DFT results

formula & symmetry & case & measured & theory & remark & result \\
\hline
Ga$_{5}$N$_{2}$P$_{2}$As & #5 & Imm2 ordered phase & - & r2SCAN & - & atomic volume 16.7 Å3/atom \\
Pb$_{2}$AuPt & #164 & - & - & LDA & - & Debye temperature Θ$_{D}$ from the average sound velocity 152.2 K \\
C$_{28}$H$_{24}$N$_{2}$O$_{4}$S$_{4}$ & #2 & - & volume 10.78 Å³/atom (296 K, diffraction) & rVV10 & doubtful: the cell isn't fully relaxed & atomic volume 10.0 Å3/atom \\
Al$_{4}$SnFe$_{7}$ & #164 & - & - & MACE-MPA-0 (machine-learned potential) & - & elastic tensor component C$_{44}$ 62.98 GPa; Voigt-Reuss-Hill Poisson ratio ν$_{VRH}$ 0.299; v$_{L}$ (polycrystal) 6.067 km s⁻¹; transverse elastic wave velocity in the polycrystal 3.248 km s⁻¹; Debye temperature Θ$_{D}$ from the average sound velocity 460.6 K \\
Cu$_{2}$LuLaCa$_{2}$Se$_{6}$ & #6 & - & - & HSE06 & - & atomic volume 24.8 Å3/atom \\
C$_{5}$H$_{5}$Cl$_{3}$Hf & #11 & under an applied pressure of 1.5 GPa & - & LDA & - & calculated smallest direct gap 3.740 eV \\
Rb$_{4}$Te$_{3}$Se & #6 & - & - & r2SCAN & - & average electron effective mass 0.95 m_e \\
ZrGaAl2 & P4/mmm & - & - & r2SCAN & - & elastic tensor component C$_{13}$ 68.29 GPa; elastic tensor component C$_{33}$ 162.8 GPa; elastic tensor component C$_{44}$ 64.14 GPa; Voigt-Reuss-Hill Poisson ratio ν$_{VRH}$ 0.265; v$_{L}$ (polycrystal) 5.965 km s⁻¹; transverse elastic wave velocity in the polycrystal 3.374 km s⁻¹ \\